Computed values

Measurements on CuCl (F-43m) find a band gap of 3.4 eV (4 K). DFT (r2SCAN) gives zincblende CuCl a computed largest gap near E$_F$ of 0.954 eV and a computed energy separation between the highest filled and lowest empty states of 0.954 eV.

DFT-PBE gives a neutral Nb-site vacancy in TaNbO$_5$ (No. 6) (28-site supercell) (remark: doubtful: the moment doesn't fit the electron count, so bands are partly filled on this k-mesh) a computed largest gap near E$_F$ of 1.754 eV and a computed energy separation between the highest filled and lowest empty states of 0.000 eV.

SCAN gives WMoS2Te2 (P3m1) a computed largest gap near E$_F$ of 0.610 eV and a computed energy separation between the highest filled and lowest empty states of 0.610 eV.

r²SCANh predicts that an In atom occupying a Zn lattice site (site 2 of 2) in BeZn$_2$S$_3$ (No. 156) (25% In substitution) has a computed largest gap near E$_F$ of 0.674 eV, a computed energy separation between the highest filled and lowest empty states of 0.151 eV, a net spin magnetic moment per cell of 0.995 μB and a largest local magnetic moment (spin contribution) of 0.248 μB.

DFT-PBEsol predicts that a neutral Cl vacancy in InCl (Cmcm) (24-atom cell) has a computed largest gap near E$_F$ of 0.694 eV and a computed energy separation between the highest filled and lowest empty states of 0.000 eV.

HSE06+D4 gives a neutral P-site vacancy in AlGaNP (No. 160) (28-site supercell) (remark: doubtful: the moment doesn't fit the electron count, so bands are partly filled on this k-mesh) a computed largest gap near E$_F$ of 0.482 eV, a computed energy separation between the highest filled and lowest empty states of 0.000 eV, a net spin magnetic moment per cell of 0.750 μB and a largest local magnetic moment (spin contribution) of 0.081 μB.

HSE06@PBE gives a neutral Se vacancy (site 3 of 3) in Sn2SSe3 (P-1) (24-atom cell) a computed largest gap near E$_F$ of 0.667 eV and a computed energy separation between the highest filled and lowest empty states of 0.667 eV.

PBE0@PBE gives a Se atom occupying a S lattice site in ZnGeCS (No. 24) (1 of 8 replaced) a computed largest gap near E$_F$ of 1.764 eV and a computed energy separation between the highest filled and lowest empty states of 1.764 eV.

DFT-PBEsol predicts that a P atom occupying a C lattice site in CsY$_2$CAs (No. 99) (1 of 6 replaced) has a computed largest gap near E$_F$ of 0.352 eV and a computed energy separation between the highest filled and lowest empty states of 0.000 eV.

Experimentally, undoped BP (phase not stated) has a band gap of 2.1 eV (approximate value). DFT-PBEsol predicts that a Ge atom occupying a P lattice site in BP (No. 44) (-1.2% biaxial strain in the (110) plane, 1/16 doping) has a computed largest gap near E$_F$ of 0.730 eV and a computed energy separation between the highest filled and lowest empty states of 0.000 eV.

PBE0 gives WMoSeTe3 (P3m1) a computed largest gap near E$_F$ of 1.772 eV and a computed energy separation between the highest filled and lowest empty states of 1.772 eV.

In experiments on Cd0.5Zn0.5Se (alloy, F-43m), the band gap is 2.1 eV (experimental value quoted from Adachi's 2009 compilation). GLLB-SC predicts that ordered Cd$_{0.5}$Zn$_{0.5}$Se (No. 156) has a computed largest gap near E$_F$ of 1.613 eV and a computed energy separation between the highest filled and lowest empty states of 1.613 eV.

In experiments on undoped BeSe (F-43m), the band gap is 4.0 eV. DFT-PBE gives neutral interstitial Se in zincblende BeSe (54-site supercell) a computed largest gap near E$_F$ of 2.509 eV and a computed energy separation between the highest filled and lowest empty states of 2.509 eV.

Experimentally, MoSSe (P3m1) has an optical gap of 1.68 eV (film, 1 layer, photoluminescence). hybrid DFT (HSE06) gives 2H-MoSSe (No. 186) a computed largest gap near E$_F$ of 1.335 eV and a computed energy separation between the highest filled and lowest empty states of 1.335 eV.

In the lab, undoped C (diamond, Fd-3m) shows a band gap of 5.5 eV (298 K). DFT (LDA) predicts that P substituting for C in C (Fd-3m) (1 in 54) has a computed largest gap near E$_F$ of 3.741 eV and a computed energy separation between the highest filled and lowest empty states of 0.000 eV.

HSE06@PBE gives a Ga atom occupying an Al lattice site (site 2 of 4) in ordered In$_{0.2}$Al$_{0.8}$As$_{0.8}$Sb$_{0.2}$ (No. 44) (1 of 12 replaced) a computed largest gap near E$_F$ of 1.558 eV and a computed energy separation between the highest filled and lowest empty states of 1.558 eV.

DFT-PBEsol gives N substituting for O (site 2 of 8) in Mg3Zn5O8 (Pm) (1 in 16) a computed largest gap near E$_F$ of 1.132 eV and a computed energy separation between the highest filled and lowest empty states of 0.000 eV.

Measurements on undoped ZnO (zinc blende, F-43m) find a band gap of 3.27 eV. HSE06@PBE gives neutral interstitial O in ZnO (No. 216) (32-site supercell) a computed largest gap near E$_F$ of 2.293 eV and a computed energy separation between the highest filled and lowest empty states of 2.293 eV.

DFT-PBEsol gives a sheet of Sb2S2BrI a computed largest gap near E$_F$ of 1.749 eV and a computed energy separation between the highest filled and lowest empty states of 1.749 eV.

HSEsol predicts that stannite Cu$_2$ZnSnS$_4$ (remark: doubtful) has a computed largest gap near E$_F$ of 0.941 eV.

hybrid DFT (HSE06) gives ZnHgSTe (P3m1) a computed largest gap near E$_F$ of 0.677 eV and a computed energy separation between the highest filled and lowest empty states of 0.677 eV.

DFT-PBEsol gives ordered Ga$_{0.25}$Al$_{0.75}$P$_{0.25}$As$_{0.75}$ (No. 160) a computed largest gap near E$_F$ of 1.099 eV and a computed energy separation between the highest filled and lowest empty states of 1.099 eV.

Experiment gives YTaO4 (P2/c) an optical gap of 5.1 eV (at an unstated temperature, from absorption and luminescence, on a powder). HSE06@PBE predicts that a neutral Y-on-Ta antisite defect in M'-type YTaO$_4$ (24-site supercell) has a computed largest gap near E$_F$ of 4.210 eV, a computed energy separation between the highest filled and lowest empty states of 1.504 eV and a largest local magnetic moment (spin contribution) of 0.299 μB.

BLYP+D3 predicts that ordered GaTe$_{0.25}$Se$_{0.625}$S$_{0.125}$ (No. 6) has a computed largest gap near E$_F$ of 0.551 eV and a computed energy separation between the highest filled and lowest empty states of 0.551 eV.